First-principles data

We ran r²SCAN+rVV10 with HSE06 band edges on cubic In2O3(110) on a C-type Lu2O3(110) substrate and found that its valence offset (film less substrate) is -0.0338 eV and its conduction offset (film less substrate) is -3.15 eV.
We ran r²SCAN+rVV10 on hexagonal Pt2B(0001)/orthorhombic ZnSiN2(120) (remark: this method failed a lab check: work of separation) and found that its work of separation is 3.02 J/m².
When cubic BaF2(111) on a cubic SiGe(110) substrate is calculated with r²SCAN+rVV10 with HSE06 band edges, the valence offset (film less substrate) is -5.39 eV and the conduction offset (film less substrate) is 2.44 eV.
We ran r²SCAN+rVV10 on hexagonal close-packed Os(10-11)/t-ZrO2(001), coincidence cell 2 and found that its shortest distance across is 1.99 Å and its interface dipole is 0.523 eV.
We ran r²SCAN+rVV10 on cubic Laves phase YNi2(111)/cubic C(111) and found that its shortest distance across is 2.08 Å.
We ran a dielectric-dependent hybrid + spin-orbit coupling on β-Al0.5In0.25Ga1.25O3/β-Al1.5In0.25Ga0.25O3 on β-Ga2O3(001) (remark: this method failed a lab check: barrier for holes) and found that its hole barrier from the first layer into the second is 0.382 eV.
Experimentally, HfAl3 (I4/mmm) has a formation enthalpy of -148 kJ/mol, or -0.3835 eV/atom (powder, 300 K, high-temperature direct drop calorimetry). We ran revTPSS on D023 hafnium trialuminide and found that its formation energy is -0.4 eV per atom.
When antiperovskite Ti3AlC(100)/B1 MgO(100), coincidence cell 2 is calculated with r²SCAN+rVV10 (remark: this method failed a lab check: work of separation), the work of separation is 0.849 J/m².
When hexagonal Ru(10-10)/α-B6O(10-11), coincidence cell 2 is calculated with r²SCAN+rVV10, the shortest distance across is 2.16 Å and the interface dipole is -0.198 eV.
When trigonal ZrS2(0001)/hexagonal MgTe(10-10) is calculated with r²SCAN+rVV10, the work of separation is 0.223 J/m², the shortest distance across is 2.67 Å and the interface dipole is -0.269 eV.
We ran r²SCAN+rVV10 on cubic NaF(100)/rhombohedral LaCuO2(11-20), coincidence cell 2 and found that its work of separation is 0.511 J/m², its shortest distance across is 2.41 Å and its interface dipole is -0.179 eV.
We ran r²SCAN with HSE06 band edges on the VGe2–Ge(110) interface and found that its electron barrier is 0.680 eV and its hole barrier is -0.0270 eV.